{"compound": "Ag3Mo3O9(AsO4)", "space_group": "R-3m", "method": "hybrid DFT (HSE06)", "calculated least direct gap [eV]": 3.77, "density [g/cm³]": 4.16, "energy above competing phases [meV/atom]": 31}
{"compound": "RbSb", "space_group": "P212121", "expt.": "band gap 0.88 eV, density 4.08 g/cm³ (X-ray)", "method": "hybrid DFT (HSE06)", "calculated least direct gap [eV]": 1.09, "density [g/cm³]": 3.93, "energy above competing phases [meV/atom]": -48}
{"compound": "ordered Ge0.75Si0.25O2", "space_group": "P3221", "method": "hybrid DFT (HSE06)", "calculated least direct gap [eV]": 5.88}
{"compound": "Zn2GeO4", "space_group": "Pnma", "expt.": "Zn2GeO4 (R-3): band gap 4.4 eV (powder, diffuse reflectance); Zn2GeO4 (willemite, R-3): band gap 4.6 eV", "method": "hybrid DFT (HSE06)", "calculated least direct gap [eV]": 4.01, "calculated band gap with spin-orbit coupling [eV]": 4.01}
{"compound": "CaAg2GeS4", "space_group": "P-42m", "method": "hybrid DFT (HSE06)", "calculated least direct gap [eV]": 2.04}
{"compound": "CdMnAl4Se8", "space_group": "P-4", "method": "hybrid DFT (HSE06)", "calculated least direct gap [eV]": 3.25, "calculated band gap with spin-orbit coupling [eV]": 3.15}
{"compound": "Zr3SiO8", "space_group": "I-42m", "method": "hybrid DFT (HSE06)", "calculated least direct gap [eV]": 5.86}
{"compound": "CsAgZrTe3", "space_group": "P21/m", "method": "hybrid DFT (HSE06)", "calculated least direct gap [eV]": 0.76}
{"compound": "WMo2O6", "space_group": "P42/mnm", "method": "hybrid DFT (HSE06)", "calculated least direct gap [eV]": 1.28, "density [g/cm³]": 7.56}
{"compound": "BaSc2(TeO3)4", "space_group": "P-1", "method": "r²SCANh", "calculated least direct gap [eV]": 4.81, "density [g/cm³]": 4.81, "energy above competing phases [meV/atom]": 5}
{"compound": "Sr2Ga2TaSbO10", "space_group": "P-1", "method": "hybrid DFT (HSE06)", "calculated least direct gap [eV]": 4.87}
{"compound": "Ca2AlTaO6", "space_group": "P21/c", "method": "hybrid DFT (HSE06)", "calculated least direct gap [eV]": 5.97}